Simulation summary

Ga2AlPAs2 (space group I-4m2) by PBE -> unit-cell edge length a 4.005 Å, c 16.97 Å, ρ 4.237 g cm⁻³, nearest-neighbor distance averaged over all atoms 2.440 Å, minimum first-shell distance around P 2.412 Å, maximum first-shell bond length around phosphorus 2.412 Å
vanadium(III) oxide bromide, sheet, +1% biaxial strain in its plane by HSE06 -> maximum site-projected spin moment 1.530 μ_B
CuPbO2, sheet by PBE -> nearest-neighbor distance averaged over all atoms 2.063 Å, geometric thickness (center to center of the outermost atoms) 1.612 Å, unit-cell edge length a 3.892 Å, average distance from the Pb site to its 4 nearest neighbors 2.324 Å
silicon(IV) oxide (space group P6422), +1.5% biaxial strain in the (0001) plane by PBEsol -> m_e* 0.52 m₀; vs lab value: SiO2 (amorphous): electron mass 0.5 m_e (film, tunnelling effective mass, thermally grown thin oxide, Fowler-Nordheim tunnelling)
Au2PdSn (space group Fm-3m) by LDA -> atomic volume 17 Å³/atom
MnHg (space group P4/mmm), on the lattice of PdHg by PBEsol -> longitudinal sound speed in the polycrystalline material 3.269 km/s, transverse wave speed c_T in a polycrystalline solid 1.613 km/s, θ_D from elastic constants 209.4 K
PbHgS2 (space group R3m) by PBE0@PBE -> theoretical electronic band gap 2.1 eV
HfZrSiPd (space group Pm), on the lattice of HfZrSiGe by PBEsol -> N(E) within ~0.2 eV of E_F 0.741 states/eV per atom
rocksalt sodium fluoride, +2% uniaxial strain along [110] by PBE0@PBE -> theoretical electronic band gap 8.9 eV; vs lab value: unstrained NaF (Fm-3m): band gap 11.5 eV
CrGeTe2 (space group Pnnm), +1.6% biaxial strain in the (001) plane by PBE -> unit-cell edge length a 6.908 Å, lattice constant b 7.431 Å, c 4.039 Å, ρ 6.085 g cm⁻³, nearest-neighbor distance averaged over all atoms 2.876 Å, minimum first-shell distance around Ge 2.960 Å
HfTiN2 (space group P4/mmm) by LDA -> N(E) within ~0.2 eV of E_F 0.394 states/eV per atom, Fermi velocity averaged over the Fermi surface 7.612 10⁵ m/s
hafnium(III) nitride (space group P63/mmc) by PBE -> N(E) within ~0.2 eV of E_F 0.262 states/eV per atom, Fermi velocity averaged over the Fermi surface 4.991 10⁵ m/s, polarization-averaged intraband plasma energy 5.353 eV, in-plane Drude plasma frequency 3.744 eV, intraband plasma energy for polarisation parallel to the c axis 7.611 eV, mean ρ_0 × λ over crystal directions 12.64 10⁻¹⁶ Ω m²; vs lab value: HfN (Fm-3m): plasma energy 8.01 eV (film, 295 K, Drude-Lorentz fit to published optical spectra), plasma energy 7.3 eV (film, 295 K, Drude-Lorentz fit to published optical spectra)
ordered Sn0.25Si0.75O2 (space group C2), -3.6% biaxial strain in the (001) plane, other dimensions held by PBEsol -> m_e* 0.70 m₀
ordered In0.5Al0.5P (space group P-4m2), +1% uniaxial strain along [001], other dimensions held by GFN1-xTB (tight binding) -> strain energy E_s 0.666 meV per atom, uniaxial normal stress (compression negative) 0.894 GPa
LaMn4Al8 (space group I4/mmm), -1.5% biaxial strain in the (001) plane by PBEsol -> N(E) within ~0.4 eV of E_F 0.715 states/eV per atom, spin polarization around the Fermi energy -15.49 %, maximum site-projected spin moment 2.090 μ_B, strain energy E_s 6.183 meV per atom, mean in-plane stress σ_∥ (positive = tensile) -4.202 GPa
face-centered cubic wolfram by PBE -> atomic volume 16 Å³/atom; vs lab value: W (Im-3m): volume 15.85 Å³/atom (298 K, diffraction)
CPH6F, sheet by r²SCAN -> hole effective mass (harmonic mean over directions) 2.981 m₀
molybdenum mononitride (space group P63/mmc), +0.8% biaxial strain in the (0001) plane by PBEsol -> N(E) within ~0.2 eV of E_F 0.386 states/eV per atom, strain energy E_s 2.843 meV per atom, mean in-plane stress σ_∥ (positive = tensile) 5.720 GPa
LaYGa2O6 (space group I-42m) by PBE -> atomic volume 12 Å³/atom
Sn4ZnSe5 (space group I4/mmm) by r²SCAN -> unit-cell edge length a 4.240 Å, c 29.87 Å, ρ 5.783 g cm⁻³, nearest-neighbor distance averaged over all atoms 2.659 Å, minimum first-shell distance around Se 2.463 Å, maximum first-shell bond length around selenium 3.415 Å
zincblende zinc monosulfide (space group F-43m), -1% uniaxial strain along [111] by Stillinger-Weber (force field) -> strain energy E_s 0.416 meV per atom, uniaxial normal stress (compression negative) -0.553 GPa
V3O4 (space group Fd-3m), +2.4% biaxial strain in the (001) plane by PBEsol -> net spin moment 0.9 μB/atom
GdPtHgCd (space group F-43m) by SevenNet-l3i5 (machine-learned potential) (remark: without LO-TO splitting) -> highest optical phonon frequency at Γ 106 cm-1
divanadium pentoxide (space group I4/mmm) by SevenNet-0 (machine-learned potential) -> atomic volume 16 Å³/atom; vs lab value: V2O5 (Pmmn): volume 12.91 Å³/atom (diffraction)